First-principles data

With r2SCAN, we obtain for RuCu₂Zn₅ (I4/mmm, #139) a volume of 13.1 Å³/atom.
With r2SCAN+rVV10, we obtain for CuAuTe2Se2 (P2/c) a volume of 24.1 Å³/atom.
Calculations on cubic barium stannate (Pm3̄m, #221) with r2SCAN+rVV10 yield a volume of 14.0 Å³/atom. As measured, it has a volume of 13.87 Å³/atom (diffraction).
Calculations on stannite Cu2ZnSiTe4 (I-42m) with r2SCAN+rVV10 yield a volume of 26.2 Å³/atom.
Calculations on Th₃CoPd₂ (P2₁/m, #11) with r2SCAN yield a volume of 23.4 Å³/atom.
Calculations on ScInSn (Cmcm, #63) with r2SCAN yield a volume of 23.2 Å³/atom.
Calculations on Li₂FeInO₄ (I4̄m2, #119) with r2SCAN+U yield a volume of 10.0 Å³/atom.
With r2SCAN, we obtain for Fe3GeTe2 (P63/mmc) a volume of 20.2 Å³/atom.